DFT results

compound	space group	system	functional	volume [Å³/atom]	expt.
Fe2PtPd3Ni2	Amm2	+2.4% uniaxial strain along [010]	PET-OMat-S (machine-learned potential)	13.7	-
SnGe3S4	Pm	+0.5% uniaxial strain along [100]	PBEsol	20.7	-
Al4Ni2CoTi	Pm	-	PET-OMat-S (machine-learned potential)	14.2	-
Zr5CN4	C2/m	-	MACE-MPA-0 (machine-learned potential)	12.4	-
AuBr (aurous bromide)	Fm-3m	-	PBE+D3(BJ)	23.2	AuBr (I41/amd): volume = 27.85 Å³/atom (diffraction)
MoWO6	P4mm	+0.75% biaxial strain in the (001) plane	LAK	14.4	-
InSc4N5	Immm	+1.2% uniaxial strain along [001]	PET-MAD-S 1.6 (machine-learned potential)	11.6	-
Pb2ZrTiO6 (lead zirconate titanate 50/50)	P4mm	-	PBEsol	13.4	-
monoclinic lithium metavanadate	C2/c	+1.5% uniaxial strain along [001]	PBEsol	11.6	-
Zn3MgCa2O6	R3	-2% biaxial strain in the (0001) plane	SevenNet-0 (machine-learned potential)	13.8	-
WSnO5	Cm	+0.75% biaxial strain in the (001) plane	PET-MAD-S 1.6 (machine-learned potential)	12.9	-
Zr2InYN4	Cmmm	-	PBEsol	12.5	-
Co5CuO6	P3m1	at 8 GPa	PBE	10.9	-
SiGeCO6	P2	-	SevenNet-0+D3(BJ) (machine-learned potential)	12.4	-
Mn	Fm-3m	-	PBEsol	10.4	Mn (I-43m): volume = 12.20 Å³/atom (diffraction)
ZnSnCd2O4	Pm	-	PBE+D3(BJ)	15.1	-
Sn4NbSc	I422	-1.5% biaxial strain in the (110) plane	MACE-MPA-0 (machine-learned potential)	23.3	-
ZrHfAs3Se	P4mm	-	PBE	19.5	-
MgTiO3 (magnesium titanium trioxide)	I4/mcm	at 2 GPa	rigid-ion Morse (force field)	10.5	MgTiO3 (R-3) at ambient pressure: volume = 10.25 Å³/atom (diffraction)
ZrSi4CGe4	R3m	-	PBE	20.0	-
Nb6AsP5	Cm	-	PET-MAD-S 1.6 (machine-learned potential)	16.2	-
Al2YScO6	P-3m1	-	MACE-MPA-0 (machine-learned potential)	11.3	-
Cr3CoLi2O8	P-1	-	PBE+U	10.1	-
ZrHfSe3S3	Pm	-	vdW-DF-cx	21.6	-
InAl2As3	P3m1	-2% biaxial strain in the (0001) plane	revPBE+D3(BJ)	23.9	-
GaBNP	Pm	-	PBE	12.2	-
AlB7N6P2	Pm	at 0.5 GPa	GFN1-xTB (tight binding)	11.1	-
HgCuSBr	Pmma	+3% biaxial strain in the (100) plane	PBE	25.7	unstrained HgCuSBr (Pmma): volume = 23.77 Å³/atom (diffraction)
SnPb	R-3m	+3% biaxial strain in the (10-10) plane	PBE	30.7	-
SnCuNi2	F-43m	-	PBEsol	13.0	SnCuNi2 (Fm-3m): volume = 13.05 Å³/atom (diffraction)
AlB3N4	Imm2	at 2 GPa	GFN1-xTB (tight binding)	10.2	-
W2O3S3	Cmm2	at 2 GPa	rev-vdW-DF2	20.4	-